Computed values

[PBE] zinc-blende magnesia, in the unit cell of ZnO: Voigt–Reuss–Hill shear modulus = 47.31 GPa, modulus of elasticity (Hill average) = 124.7 GPa, C11 = 141.9 GPa, C12 = 99.69 GPa, C44 = 80.49 GPa [experimental value: unstrained MgO (Fm-3m): Young's modulus = 300 GPa (298 K); unstrained MgO (cubic, Fm-3m): shear modulus = 128 GPa (polycrystal, 293 K)]
[PBE] Hg2ZnSTe2 (P3m1, trigonal), in the unit cell of Cd2ZnSTe2: C44 = 13.40 GPa, Poisson's ratio from the Hill-averaged bulk and shear moduli = 0.381, isotropic aggregate VP = 2.876 km/s, polycrystalline shear wave velocity = 1.263 km/s, ΘD (elastic) = 135.6 K
[PBE0@PBE] ordered Mg0.5Zn0.5O (P3m1, trigonal): theoretical direct band gap = 4.136 eV [experimental value: Mg0.5Zn0.5O (alloy, P63mc): band gap = 4.5 eV (film)]
[PET-OMAD-S (machine-learned potential)] GaHg (P213, cubic), under uniaxial strain of +1% in the [001] direction: strain energy per atom = -4.962 meV per atom, stress along the uniaxial loading direction (positive for tension) = -1.142 GPa